{"compound": "rock-salt SnTe", "space_group": "Fm-3m", "method": "PBEsol", "bulk modulus B0 [GPa]": 48, "observed": "bulk modulus = 43.5 GPa (cubic, 300 K)"}
{"compound": "Ca3CdC4O12", "space_group": "P-1", "method": "mBJ", "remark": "doubtful", "mh* (harmonic average over directions) [mₑ]": 5.958}
{"compound": "wurtzite AsIn(10-10) surface", "system": "11.2 Å thick film", "method": "PBEsol", "nearest-neighbor distance averaged over all atoms [Å]": 2.607, "separation of the film's two opposite outermost atomic planes [Å]": 9.297, "minimum interatomic distance [Å]": 2.553}
{"compound": "Ge5SSe2Te2", "space_group": "Cm", "system": "(010) surface, 4.0 Å film", "method": "PET-OMat-S (machine-learned potential)", "surface energy per unit area [J/m²]": 0.12}
{"compound": "B2 AuMg", "method": "PBEsol", "volume per atom [Å^3/atom]": 17.3, "observed": "volume = 17.31 Å³/atom (diffraction)"}
{"compound": "rocksalt NZr(110) surface", "system": "11.4 Å thick film", "method": "PBE", "near-Fermi-level density of states (DOS, window half-width ≈ 0.2 eV) [states/eV per atom]": 0.424}
{"compound": "1T-VS2", "space_group": "P-3m1", "system": "P substituting for S, 1 in 18", "method": "PBE+D3(BJ)", "near-Fermi-level density of states (DOS, window half-width ≈ 0.4 eV) [states/eV per atom]": 0.608}
{"compound": "O6SnTiZn2", "space_group": "R3", "method": "r2SCAN", "remark": "doubtful: it includes the strain energy of another functional's geometry", "E_mix (ref. ZnTiO3 and ZnSnO3, both R3c) [meV per atom]": 12.50}
{"compound": "NbS4Sb", "space_group": "P-6m2", "system": "tungsten substitutional on niobium, with 8.33% tungsten", "method": "PBE+D3(BJ)", "near-Fermi-level density of states (DOS, window half-width ≈ 0.4 eV) [states/eV per atom]": 0.514}
{"compound": "Cl3GeRb(100) surface", "space_group": "P2_1/m", "system": "21.9 Å thick film", "method": "PBE", "remark": "doubtful: it includes the strain energy of another functional's geometry", "surface energy per unit area [J/m²]": 0.07}
{"compound": "AlGaN2(100) surface", "space_group": "Pmn2_1", "system": "9.5 Å thick film", "method": "LDA", "remark": "doubtful: it includes the strain energy of another functional's geometry", "surface energy per unit area [J/m²]": 2.21}
{"compound": "SrCeO3", "space_group": "P3m1", "method": "HSEsol", "calculated widest gap in the density of states around EF [eV]": 3.486, "calculated ε(lowest unoccupied) − ε(highest occupied) [eV]": 3.486}